Simulation summary

crystal  symmetry  functional  remark  result  expt.
tetragonal PbMg4P2As2  No. 123  PET-OMat-S (machine-learned potential)  -  shear modulus (VRH average) 14.90 GPa; Young's modulus (Voigt–Reuss–Hill average) 39.50 GPa; second-order elastic constant C11 84.00 GPa; second-order elastic constant C12 19.33 GPa; second-order elastic constant C13 16.55 GPa; second-order elastic constant C33 68.60 GPa  -
TaSn2PtS8  P3m1  HSE06 hybrid DFT  -  electronic DOS in a window of about ±0.4 eV centered on the Fermi energy 0.126 states/eV per atom  -
hexagonal VCo6Si4  No. 187  PET-OMat-S (machine-learned potential)  without LO-TO splitting  highest Γ-point phonon frequency 466 1/cm  -
tetragonal ZnCu2Sr2O2Se2  No. 139  HSE06 hybrid DFT  -  theoretical band-gap energy 2.13 eV  band gap = 2.16 eV (powder, diffuse reflectance)